BaMgSbF (P4/nmm) by r2SCAN+rVV10 => magnetization M 0.00 μ_B/atom
BeF<sub>2</sub> (#1) by r2SCAN+rVV10 => static ε<sub>r</sub> 2.6
ThO2 (Pnma) by r²SCAN => ΔH<sub>f</sub> -4.06 eV per atom; vs lab value: ThO2 (fluorite, Fm-3m): formation enthalpy = -1226.4 kJ/mol (298 K, combustion calorimetry)
Ba3CaTi4O12 (Amm2) by HSE06 => computed minimum direct band gap 3.46 eV
Na<sub>2</sub>CdZnP<sub>2</sub> (#59) by a calculation of effective masses (r2SCAN on HSE06's structure, without spin-orbit coupling) => average hole effective mass 0.27 m0, conduction-band density of states effective mass 0.14 m0, m*<sub>e</sub> along the lightest axis 0.09 m0, electron effective mass in the heaviest direction 0.33 m0, energy of the next band above the CBM at the same k-point, relative to the CBM 0.44 eV, m*<sub>DOS</sub>,h 0.62 m0
Y<sub>3</sub>Si (#62) by a learned potential, quasi-harmonic to first order, on a structure that the potential relaxed and DFT didn't => orientationally averaged coefficient of linear thermal expansion α at 300 K from a machine-learned interatomic potential 11.0 10⁻⁶/K, average coefficient of linear thermal expansion between 300 and 1000 K from a machine-learned interatomic potential 11.4 10⁻⁶/K, average Grüneisen parameter at 300 K from a machine-learning potential 1.27, MLIP-predicted isochoric thermal pressure coefficient at 300 K 1.82 MPa/K, α<sub>a</sub>(300 K) from a machine-learned interatomic potential 8.6 10⁻⁶/K, coefficient of thermal expansion in the b direction at 300 K calculated with a machine learning interatomic potential 14.1 10⁻⁶/K
cubic ScH<sub>3</sub> by r²SCAN => magnetization M 0.00 μ_B/atom
La<sub>2</sub>CdTl (#225) by r²SCAN => ΔH<sub>f</sub> -0.47 eV per atom
TiTc<sub>3</sub> (#123) by anisotropic Eliashberg theory in PBEsol => T<sub>c</sub> obtained by solving the anisotropic Eliashberg equations 9.6 K; vs lab value: Ti0.25Tc0.75 (alloy, bcc, Im-3m): superconducting temperature = 5.1 K (polycrystal, as-cast, inductive)
ZnGa2ZrN4 (R3m) by r2SCAN, of the electrons alone, at long wavelengths => Δn 0.144, refractive index 2.612
ullmannite-type IrSbS by r2SCAN+rVV10 => effective hole mass m<sub>h</sub>* along the direction of largest mass 0.54 m0, energy separation to the next band at the valence band maximum 0.43 eV, smallest vertical gap to the next band up among states near the conduction band edge 0.00 eV, smallest separation ΔE<sub>min</sub> to the next band for near-edge hole states 0.10 eV, heaviest directional mass among electrons and holes 1.60 m0
SrCa2Sb2 (P-3m1) by an optimally tuned hybrid (PBE-based, with a spin-orbit correction) => offset of the lowest direct gap above the band gap, calculated with the optimally tuned hybrid 0.70 eV
1T-PtTe<sub>2</sub> by r²SCAN => rms Fermi velocity 6.70 10⁵ m/s, r2SCAN Drude plasma frequency averaged in the layer plane 4.57 eV
Ba<sub>2</sub>InSbSe<sub>5</sub> (#36) by r2SCAN+rVV10 => larger of the average electron and hole effective masses 0.68 m0
Ba<sub>3</sub>Sb<sub>2</sub>Te<sub>4</sub>F<sub>4</sub> (#156) by r2SCAN+rVV10 => mean atomic volume 28.3 Å³/atom
Pa<sub>14</sub>Ni<sub>8</sub>Cu<sub>42</sub>Al (#174) by r²SCAN => mean atomic volume 14.8 Å³/atom
Mg(BF<sub>4</sub>)<sub>2</sub> (#1) by HSE06 => computed minimum direct band gap 10.84 eV
NaCuHfSe<sub>3</sub> (#63) by DD-r2SCANH with spin-orbit coupling => computed band gap E<sub>g</sub> 1.18 eV; vs lab value: NaCuHfSe3 (P21/m): band gap = 1.3 eV (powder, diffuse reflectance)
Na<sub>2</sub>BaSnS<sub>4</sub> (#122) by r²SCAN (remark: without LO-TO splitting) => top zone-centre optical mode 363 1/cm
AsTeI (#156) by r2SCAN+rVV10 => effective hole mass m<sub>h</sub>* along the direction of largest mass 0.95 m0, energy separation to the next band at the valence band maximum 0.73 eV, smallest vertical gap to the next band up among states near the conduction band edge 0.31 eV, smallest separation ΔE<sub>min</sub> to the next band for near-edge hole states 0.60 eV, heaviest directional mass among electrons and holes 0.95 m0, heavier of the conduction- and valence-band DOS masses 3.14 m0
CdZnTe2 (I-42d) by phonons at Γ and the response to a field (r2SCAN+rVV10) => static relative permittivity supplied to AMSET 10.5, effective POP energy 22 meV
tetragonal CsAuI<sub>3</sub> perovskite (#139) by HSE06 => computed minimum direct band gap 0.80 eV, computed band gap in the presence of spin-orbit coupling 0.72 eV; vs lab value: band gap = 1.06 eV (powder, optical absorption edge), optical gap = 1.31 eV (distorted perovskite, optical reflectivity)
Ta<sub>2</sub>O<sub>3</sub>F<sub>4</sub> (#83) by r²SCAN => computed minimum direct band gap 4.27 eV, computed band gap in the presence of spin-orbit coupling 3.80 eV
CuIn<sub>6</sub> (#123) by r²SCAN => magnetization M 0.00 μ_B/atom
KHBr<sub>2</sub> (#62) by r2SCAN+rVV10 => density 2.96 g/cm3, energy relative to competing phases 26 meV/atom, cohesive energy 2.68 eV per atom
MgSnP<sub>2</sub> (#122) by r²SCAN => density 3.40 g/cm3, energy relative to competing phases -10 meV/atom, cohesive energy 3.35 eV per atom
B2 YIr (Pm-3m) by r²SCAN => ΔH<sub>f</sub> -0.86 eV per atom; vs lab value: formation enthalpy = -132 kJ/mol (powder, direct synthesis calorimetry at 1473 K)
TlMgCl<sub>3</sub> (#62) by r2SCAN+rVV10 (remark: without LO-TO splitting) => top zone-centre optical mode 299 1/cm
NaC<sub>2</sub>O<sub>2</sub> (#14) by r2SCAN+rVV10 => wavenumber of the softest optical phonon 79 1/cm, wavenumber of the highest vibrational mode at the Brillouin zone center with TO–LO splitting 1828 1/cm, combined spectral width of the hyperbolic regions 269 1/cm, lowest polar phonon frequency 144 1/cm
Tl<sub>2</sub>BaSe<sub>2</sub> (#166) by r2SCAN+rVV10 => density 7.02 g/cm3, energy relative to competing phases 7 meV/atom, cohesive energy 3.68 eV per atom
SrSn2 (P63/mmc) by r²SCAN => magnetization M 0.00 μ_B/atom
Li2PoCl6 (P-31m) by r²SCAN => ΔH<sub>f</sub> -1.38 eV per atom